First-principles data

| Formula | Space group | Case | lab value | Theory | Remark | Result |
|---|---|---|---|---|---|---|
| Zr2N2Se | P63/mmc | at 8 GPa | - | SevenNet-0 (machine-learned potential) | without LO-TO splitting | maximum zone-center phonon frequency (no LO-TO splitting) 518 cm-1 |
| TiHf2Se3S3 | P1 | at 3 GPa | - | HSE06+D3(BJ) | - | calculated lowest direct band-gap energy E_dir 1.255 eV |
| kesterite CZTS | - | ε_[001] = -3%, uniaxial | - | HSE06 | - | calculated band gap Eg 1.27 eV |
| KNaMg2Ge4O10F2 | C2/m | - | - | r2SCAN | - | ΔHf -2.35 eV per atom |
| LaSiAl | P63/mmc | - | LaSiAl (I41md): plasma energy = 1.49 eV (single crystal, 295 K, infrared reflectivity) | PBEsol | doubtful | D(E) averaged from about 0.2 eV below to about 0.2 eV above EF 0.262 states/eV per atom; ωp ∥ c 2.069 eV |
| Pd3Co | P4/mmm | biaxial ε∥ = -1%, (001) plane | - | HSE06 | - | frequency of the lowest Γ-point optical mode (negative values denote imaginary frequencies) 92.35 cm-1 |
| AgTi2 | I4/mmm | ε_[001] = -1%, uniaxial | - | HSE12s | without LO-TO splitting | maximum zone-center phonon frequency (no LO-TO splitting) 316 cm-1 |
| PdRb2F2Br2 | Pmm2 | - | - | DD-RSH-CAM | - | calculated band gap Eg 5.23 eV |
| NbTiSi | I4/mmm | on the lattice of HfTiSi | - | HSE06 | without LO-TO splitting | maximum zone-center phonon frequency (no LO-TO splitting) 363 cm-1 |
| ScZrZn2 | P4/mmm | - | - | r2SCAN | - | basal-plane ρλ 12.39 10⁻¹⁶ Ω m²; product of resistivity and electron mean free path along the c direction 20.21 10⁻¹⁶ Ω m² |
| Pb3Sn3Si2 | P3m1 | biaxial ε∥ = +0.5%, (0001) plane | - | r2SCAN | - | out-of-plane strain normal to (0001) -0.307 % |
| MgTiO3 (magnesium titanate) | C2/m | - | MgTiO3 (R-3): static permittivity = 17 | PBEsol | - | static relative permittivity 10.1 |
| CaCuTeF | P4/nmm | +0.75% biaxial strain in the (001) plane | - | r²SCANh | - | calculated band gap Eg 2.81 eV |
| La2O2Te | I4/mmm | - | volume = 22.26 Å³/atom (diffraction) | r2SCAN | - | volume 22.4 Å³ per atom |
| LiAlS2 (lithium aluminum disulfide) | P-3m1 | - | - | PBEsol | - | hole eff. mass (directional harmonic avg.) 0.653 m_e; Voigt–Reuss–Hill shear modulus 43.57 GPa; Young's modulus E in the Hill approximation 107.1 GPa; C11 162.2 GPa; C12 50.04 GPa |
| Mg3HgS2Se2 | R3m | - | - | r²SCAN+D3(BJ) | - | frequency of the lowest Γ-point optical mode (negative values denote imaginary frequencies) 26.68 cm-1; ⟨ε∞⟩ 4.964; static refractive index n(0) averaged over directions 2.228 |